Calculated properties

In the lab, GdPd3 (Pm-3m) shows a formation enthalpy of -319 kJ/mol, or -0.826 eV/atom (powder, direct synthesis calorimetry). Calculations on GdPd3 [#221] with r²SCAN0 yield an E_form of -1.0 eV/atom. With LAK, we obtain for lanthanum oxytelluride (La2O2Te) [#139] an E_form of -3.2 eV/atom. Calculations on praseodymium calcium oxyborate (Ca4PrO(BO3)3) [#8] with revPBE+D3 yield an E_form of -3.0 eV/atom. Experimentally, NiTiO3 (R-3) has a formation enthalpy of -1202 kJ/mol (298 K, Kubaschewski's thermochemical tables). Calculations on ilmenite NiTiO3 [R-3] with LAK yield an E_form of -2.6 eV/atom. With HSEsol, we obtain for Na2CdGe2S6 [#9] an E_form of -0.8 eV/atom. Calculations on monoclinic neodymium dititanate [#4] with B3LYP yield an E_form of -3.6 eV/atom. Experiment gives Co2Al5 (P63/mmc) a formation enthalpy of -70 kcal/mol (hexagonal). With optB86b-vdW, we obtain for Co2Al5 [P63/mmc] an E_form of -0.5 eV/atom. As measured, LaPO4 (P21/c) has a formation enthalpy of -1912.5 kJ/mol (monoclinic, 298 K). Calculations on monazite lanthanum phosphate with SCAN yield an E_form of -3.3 eV/atom.